According to r2SCAN, NiRhF6 (R-3) (-1.2% biaxial strain in the (0001) plane) has a volume of 11.6 Å³/atom.

At the PBEsol level, ordered Ga0.8Al0.2As0.6Sb0.4 (R3m, No. 160) (remark: without LO-TO splitting) shows a top optical phonon of 356 cm-1.

According to r2SCAN, Ta2NiAl3 (P6_3/mmc, No. 194) (at 5 GPa) has a phonon-limited resistivity at 300 K of 15.9 μΩ cm.

According to Stillinger-Weber (force field), ordered Zn0.4Cd0.6S0.4Te0.6 (Imm2, No. 44) has a lowest optical phonon at the zone centre (negative if imaginary) of 53.07 cm⁻¹.

At the r2SCAN-L level, ordered Cd0.2Zn0.8Se0.4Te0.6 (R3m, No. 160) (+1% uniaxial strain along [1-100]) shows a calculated band gap of 0.52 eV.

In experiments on unstrained BN (h-BN, P63/mmc), the band gap is 6.1 eV. At the DD-PBE0 level, BN (Fmm2, No. 42) (+2% biaxial strain in the (010) plane) shows a calculated band gap of 5.12 eV.

According to HSE06, LaAgSn (P6_3mc, No. 186) has a volume of 26.7 Å³/atom.

At the WC level, A15 Mo3Al (Pm-3n, No. 223) shows an energy of formation of -0.23 eV/atom.

According to PBEsol, Ca2HfZrP4 (P2/m) has a volume of 20.3 Å³/atom.

At the optPBE-vdW level, LaNiAl4Ge2 (R-3m) shows a volume of 19.9 Å³/atom.

As measured, RbIO3 (R3m) has an optical gap of 4.0 eV (at an unstated temperature). According to PBEsol, RbIO3 (R3m, No. 160) has a calculated band gap of 2.47 eV.

At the PBEsol level, Sr2IrPtN2 (Pmmm) shows a volume of 18.2 Å³/atom.

At the HSE06 level, AgHg2GaSe3S (Cm, No. 8) shows a hole mass (harmonic mean over directions) of 0.220 m_e and an energy of mixing from AgHg2GaSe4 and AgHg2GaS4 in the I-42m structure of 2.833 meV/atom.

At the PBEsol level, V3Ta5 (P4/mmm) shows a density of states within about 0.2 eV of the Fermi level of 1.562 states/eV per atom, a shear modulus (Hill average) of 50.75 GPa, a Young's modulus (Hill average) of 140.5 GPa, an elastic constant C11 of 280.5 GPa, an elastic constant C12 of 160.0 GPa and an elastic constant C13 of 161.4 GPa.

According to HSE03, γ-MoC (+1% biaxial strain in the (0001) plane) has a density of states within about 0.2 eV of the Fermi level of 0.175 states/eV per atom, a mean Fermi velocity of 6.089 10⁵ m/s, an energy relative to the unstrained cell of 5.523 meV/atom and a mean in-plane stress, positive in tension of 8.481 GPa.

At the LDA level, W2IrPt (P4/mmm, No. 123) shows an elastic constant C13 of 237.2 GPa, an elastic constant C33 of 616.5 GPa, an elastic constant C44 of 242.6 GPa, a Poisson's ratio (Hill average) of 0.263, a longitudinal speed of sound in a polycrystal of 5.461 km/s and a transverse speed of sound in a polycrystal of 3.095 km/s.